{"compound": "Rb6BiAs", "space_group": "P4/mmm, no. 123", "method": "DFT-PBE", "remark": "doubtful", "elastic constant C44 [GPa]": 8.73, "Poisson's ratio from the Hill-averaged bulk and shear moduli": 0.293, "polycrystalline longitudinal elastic wave velocity vl [km/s]": 2.059, "polycrystalline shear wave velocity [km/s]": 1.114, "θD^el [K]": 104.9}
{"compound": "CdMnO2", "space_group": "R-3m, no. 166", "method": "MACE-MPA-0 (machine-learned potential)", "remark": "not the ground state", "elastic constant C44 [GPa]": 42.10, "Poisson's ratio from the Hill-averaged bulk and shear moduli": 0.347, "polycrystalline longitudinal elastic wave velocity vl [km/s]": 5.714, "polycrystalline shear wave velocity [km/s]": 2.767, "θD^el [K]": 397.5}
{"compound": "ordered Cd0.5Hg0.5S0.5Se0.5", "space_group": "P3m1, no. 156", "method": "DFT-PBEsol", "remark": "doubtful", "elastic constant C44 [GPa]": 12.29, "Poisson's ratio from the Hill-averaged bulk and shear moduli": 0.377, "polycrystalline longitudinal elastic wave velocity vl [km/s]": 3.392, "polycrystalline shear wave velocity [km/s]": 1.506, "θD^el [K]": 168.1}
{"compound": "CdMg4SeTe4", "space_group": "R-3m", "method": "MACE-MPA-0 (machine-learned potential)", "elastic constant C44 [GPa]": 20.48, "Poisson's ratio from the Hill-averaged bulk and shear moduli": 0.289, "polycrystalline longitudinal elastic wave velocity vl [km/s]": 3.792, "polycrystalline shear wave velocity [km/s]": 2.066, "θD^el [K]": 231.7}
{"compound": "ordered Cd0.5Hg0.5S0.5Te0.5", "space_group": "R3m, no. 160", "method": "PET-OMAD-S (machine-learned potential)", "elastic constant C44 [GPa]": 9.51, "Poisson's ratio from the Hill-averaged bulk and shear moduli": 0.373, "polycrystalline longitudinal elastic wave velocity vl [km/s]": 3.077, "polycrystalline shear wave velocity [km/s]": 1.383, "θD^el [K]": 150.2}
{"compound": "ordered Cd0.25Zn0.75Se0.25Te0.75", "space_group": "P3m1, no. 156", "method": "MACE-MPA-0 (machine-learned potential)", "elastic constant C44 [GPa]": 15.30, "Poisson's ratio from the Hill-averaged bulk and shear moduli": 0.319, "polycrystalline longitudinal elastic wave velocity vl [km/s]": 3.573, "polycrystalline shear wave velocity [km/s]": 1.841, "θD^el [K]": 197.4}
{"compound": "LiWRu2", "space_group": "Fm-3m, no. 225", "method": "DFT-PBE", "elastic constant C44 [GPa]": 88.92, "Poisson's ratio from the Hill-averaged bulk and shear moduli": 0.326, "polycrystalline longitudinal elastic wave velocity vl [km/s]": 5.381, "polycrystalline shear wave velocity [km/s]": 2.733, "θD^el [K]": 380.5}
{"compound": "Pb3Si5", "space_group": "R3m, no. 160", "method": "PET-OMAD-S (machine-learned potential)", "elastic constant C44 [GPa]": 21.03}
{"compound": "YScN2", "space_group": "P4/mmm, no. 123", "method": "WC", "remark": "doubtful", "elastic constant C44 [GPa]": 140.2, "Poisson's ratio from the Hill-averaged bulk and shear moduli": 0.196, "polycrystalline longitudinal elastic wave velocity vl [km/s]": 8.389, "polycrystalline shear wave velocity [km/s]": 5.161, "θD^el [K]": 722.6}
{"compound": "CoNi2Fe2", "space_group": "R3m, no. 160", "method": "EAM (force field)", "elastic constant C44 [GPa]": 47.66, "Poisson's ratio from the Hill-averaged bulk and shear moduli": 0.340, "polycrystalline longitudinal elastic wave velocity vl [km/s]": 5.128, "polycrystalline shear wave velocity [km/s]": 2.524, "θD^el [K]": 377.1}
{"compound": "WC-type NbN", "method": "PET-OMat-S (machine-learned potential)", "elastic constant C44 [GPa]": 197.3, "Poisson's ratio from the Hill-averaged bulk and shear moduli": 0.227, "polycrystalline longitudinal elastic wave velocity vl [km/s]": 8.637, "polycrystalline shear wave velocity [km/s]": 5.131, "θD^el [K]": 758.0, "experiment": "NbN (hexagonal epsilon-NbN, P63/mmc): Poisson's ratio 0.272 (ceramic, 300 K, ultrasonic interferometry), longitudinal speed of sound 8.77 km/s (ceramic, 300 K, ultrasonic interferometry), transverse speed of sound 4.91 km/s (ceramic, 300 K, ultrasonic interferometry); NbN (phase not stated): Debye temperature 309 K"}
{"compound": "MgZr11Si8", "space_group": "P4/m", "method": "PET-OMat-S (machine-learned potential)", "elastic constant C44 [GPa]": 99.54}
{"compound": "MgSiN2", "space_group": "P3m1, no. 156", "method": "PET-OMAD-S (machine-learned potential)", "elastic constant C44 [GPa]": 64.22, "Poisson's ratio from the Hill-averaged bulk and shear moduli": 0.271, "polycrystalline longitudinal elastic wave velocity vl [km/s]": 9.387, "polycrystalline shear wave velocity [km/s]": 5.263, "θD^el [K]": 786.8, "experiment": "MgSiN2 (Pna21): Poisson's ratio 0.246 (powder), longitudinal speed of sound 10.33 km/s (polycrystal), transverse speed of sound 5.99 km/s (polycrystal), Debye temperature 900 K (polycrystal, from elastic constants)"}
{"compound": "Ca3Ga", "space_group": "Fm-3m, no. 225", "method": "DFT-PBEsol", "elastic constant C44 [GPa]": 21.15, "Poisson's ratio from the Hill-averaged bulk and shear moduli": 0.286, "polycrystalline longitudinal elastic wave velocity vl [km/s]": 3.986, "polycrystalline shear wave velocity [km/s]": 2.182, "θD^el [K]": 235.6}
{"compound": "Zn6SSe4Te", "space_group": "P3m1, no. 156", "method": "PET-OMat-S (machine-learned potential)", "elastic constant C44 [GPa]": 23.20, "Poisson's ratio from the Hill-averaged bulk and shear moduli": 0.288, "polycrystalline longitudinal elastic wave velocity vl [km/s]": 4.232, "polycrystalline shear wave velocity [km/s]": 2.309, "θD^el [K]": 265.9}
{"compound": "InGa3Tl2P6", "space_group": "P-4m2", "method": "PET-OMAD-S (machine-learned potential)", "elastic constant C44 [GPa]": 42.28, "Poisson's ratio from the Hill-averaged bulk and shear moduli": 0.296, "polycrystalline longitudinal elastic wave velocity vl [km/s]": 4.458, "polycrystalline shear wave velocity [km/s]": 2.400, "θD^el [K]": 279.9}